PtAuSn$_{4}$ [P4/mmm, No. 123] | AM05 | density of states N(E) averaged over approximately E$_{F}$ ± 0.2 eV: 0.421 states/eV per atom
Sr2MnPt3Si4 [P-4m2], Ga substituting for Si (site 3 of 3), 25% Ga | r2SCAN | density of states N(E) averaged over approximately E$_{F}$ ± 0.4 eV: 0.454 states/eV per atom | degree of spin polarisation around E$_{F}$: -2.71 % | net spin magnetization integrated over the cell: 3.133 Bohr magnetons | max. atomic spin moment m$_{s}$: 3.619 Bohr magnetons
orthorhombic Cu$_{2}$GeSe$_{3}$(010) slab [Imm2, No. 44], 17.5 Å thick layer | LDA | work function Φ: 5.0 eV
RbTe [P$\bar{6}$2m, No. 189] | SevenNet-0+D3(BJ) (machine-learned potential) (remark: doubtful: it relaxed to a cell whose proportions differ from the given one's by over 8%) | V/N: 44 Å³ per atom
MoRh$_{2}$ [Cmcm, No. 63], neutral Rh vacancy (V$_{Rh}$) (next to 6 Mo and 6 Rh), supercell size: 36 atoms | r2SCAN | mean radial displacement of the defect's first coordination shell (positive outward): -0.031 Å | largest atomic shift in the host crystal: 0.113 Å
BaSr$_{3}$Pd [Pm$\bar{3}$m, No. 221], Cs-for-Ba substitution (Cs$_{Ba}$), 1 in every 8 substituted | r2SCAN | density of states N(E) averaged over approximately E$_{F}$ ± 0.4 eV: 0.836 states/eV per atom
Sr$_{4}$Mg$_{2}$In$_{6}$Al$_{7}$Cd [P$\bar{4}$2m, No. 111], long dopant–dopant distance | BLYP | density of states N(E) averaged over approximately E$_{F}$ ± 0.4 eV: 0.296 states/eV per atom
Hg$_{2}$ZnS$_{3}$(100) slab [Cmc2$_{1}$, No. 36], 6.0 Å thick layer | r2SCAN+D3(BJ) | VBM depth below vacuum: 6.0 eV
post-perovskite CaSnO$_{3}$ | WC | V/N: 12 Å³ per atom; vs experiment: CaSnO3 (Pm-3m): volume = 10.97 Å³/atom (diffraction)
CuSO$_{4}$ [P2$_{1}$/m, No. 11] | HISS (remark: not the ground state) | m$_{h}$* (harmonic average over directions): 2.033 mₑ | max. atomic spin moment m$_{s}$: 0.791 Bohr magnetons; vs experiment: CuSO4 (CuSO4 type, Pnma): ordered moment = 0.8 μB (for Cu, neutron diffraction)
Ti$_{8}$CN$_{4}$ [R$\bar{3}$m, No. 166] | LDA | density of states N(E) averaged over approximately E$_{F}$ ± 0.4 eV: 0.554 states/eV per atom
MgS$_{2}$O$_{7}$ [P$\bar{1}$, No. 2], Sb-for-Mg substitution (Sb$_{Mg}$) (site 1 of 2), with 16.7% antimony | LDA | net spin magnetization integrated over the cell: 0.999 Bohr magnetons | max. atomic spin moment m$_{s}$: 0.379 Bohr magnetons
SrSnO$_{3}$(110) slab [Cmcm, No. 63], 9.2 Å thick layer | HSE06 | surface energy: 1.1 J/m2
TaPd3 [P63/mmc] | HSE03 | calculated band gap: 0.0 eV
Sc$_{3}$Ir$_{2}$Ga$_{4}$, (001)-oriented slab, thickness ≈ 14 Å, indices referred to the ordered cell, Zn substituted for the outermost Ga | r2SCAN | work function Φ: 3.9 eV
Ni$_{4}$Mn$_{3}$Fe [I4/mmm, No. 139] | PBEsol | crystal density: 8.184 g/cm^3 | average nearest-neighbor distance: 2.486 Å | lattice parameter a: 5.356 Å | avg. distance from Fe to its 12 NNs: 2.550 Å | avg. distance from Mn to its 12 NNs: 2.550 Å